We ran HSE06@PBE on GeN2OSi (P2_1) and found that its calculated direct gap E_g,dir is 5.416 eV.
When a (0001)-oriented surface of corundum-type gallium(III) oxide (6.7 Å slab) is calculated with PBE0@PBE, the calculated direct gap E_g,dir is 5.747 eV. In experiments on bulk Ga2O3 (α (corundum), R-3c), the smallest direct gap is 5.3 eV.
When a two-dimensional structure of Sb2SnTe4 (R-3m) (number of layers: 1) is calculated with LDA, the calculated direct gap E_g,dir is 0.830 eV.
When CdMg2O4Zn (R3m) is calculated with PBE+D3(BJ), the calculated direct gap E_g,dir is 1.408 eV.
We ran vdW-DF on GeO4Sn (Cmmm) and found that its calculated direct gap E_g,dir is 0.950 eV.
We ran PBE on the (11-20) surface of Rb4IrAuC4 (P-3m1) (5.5 Å film) and found that its calculated direct gap E_g,dir is 0.286 eV.
When a (110)-oriented surface of InTe (indium monotelluride) (C2/m) (16.6 Å slab) is calculated with LDA (VWN) (remark: doubtful: the gap is so narrow that the bands may be crossed or inverted), the calculated direct gap E_g,dir is 0.469 eV. Measurements on bulk InTe (tetragonal TlSe-type, I4/mcm) find a band gap of 0.4 eV (77 K, scanning tunnelling spectroscopy).
We ran PBEsol+D3(BJ) on the (0001) surface of InCu3O2 (R-3m) (6.5 Å film) and found that its calculated direct gap E_g,dir is 0.890 eV.
When a two-dimensional structure of monoclinic indium monoselenide (C2/m) (4 ML) is calculated with PBE0@PBE, the calculated direct gap E_g,dir is 2.514 eV. Experiment gives bulk InSe (layered) a smallest direct gap of 1.42 eV (optical).
We ran PBE on the (110) surface of MgO (Fm-3m) (7.4 Å film) and found that its calculated direct gap E_g,dir is 1.948 eV. Measurements on bulk MgO (Fm-3m) find a band gap of 7.8 eV (direct).
We ran HSE03 on a (110)-oriented surface of ClCsFRb (P4mm) (12.6 Å slab) and found that its calculated direct gap E_g,dir is 5.638 eV.
We ran HSE06@PBE on a (11-20)-oriented surface of MgGeN2 (magnesium germanium nitride) (P3m1) (8.0 Å slab) and found that its calculated direct gap E_g,dir is 2.055 eV. As measured, MgGeN2 (Pna21) has a band gap of 4.28 eV (film, optical transmittance).